Computed values

ZnRh4Ca2Sb3 in P-4m2
functional: r²SCAN
400–700 nm absorption cross section per volume of a sphere in water in the small-particle limit: 25 μm²/μm³
700–1350 nm absorption cross section per volume of a sphere in water in the small-particle limit: 5.7 μm²/μm³

BiSiTe3 in P-31m
functional: HSE
calculated minimum direct band gap: 1.26 eV
calculated E_g (with SOC): 0.35 eV
calculated lowest direct energy gap with spin–orbit effects: 0.35 eV
experiment: BiSiTe3 (R-3): band gap 0.25 eV (infrared absorption edge)

ilmenite-type magnesium titanate
functional: r²SCAN
VB1–VB2 splitting: 0.00 eV

Ni3Rh2 in Immm
functional: r²SCAN
net magnetization: 0.9 μB/atom

elpasolite LuNaK2F6
functional: r²SCAN
average volume of potassium atoms by Bader partitioning: 20.8 Å3
average volume of sodium atoms by Bader partitioning: 7.3 Å3
average volume of lutetium atoms by Bader partitioning: 11.4 Å3
average volume of fluorine atoms by Bader partitioning: 16.9 Å3

LiBaBiS3 in Pnma
functional: r2SCAN shifted to the HSE06 gap + SOC
calculated onset–gap separation (E_onset − E_gap): 0.37 eV
direct absorption edge (α = 10 μm⁻¹): 1.94 eV
α_direct at λ = 589 nm: 12 per μm
ideal solar conversion efficiency of a 0.5 micron thick PV cell without phonon-assisted absorption: 21.3 %

Cs3Sr2USe6 in C2/m
functional: r2SCAN+rVV10
mean Bader charge on cesium atoms: 0.77 e
mean Bader charge on strontium atoms: 1.51 e
mean Bader charge on uranium atoms: 2.05 e
mean Bader charge on selenium atoms: -1.23 e

NiY6As2 in P-62m
functional: r²SCAN
average volume of yttrium atoms by Bader partitioning: 19.9 Å3
average volume of nickel atoms by Bader partitioning: 33.3 Å3
average volume of arsenic atoms by Bader partitioning: 34.9 Å3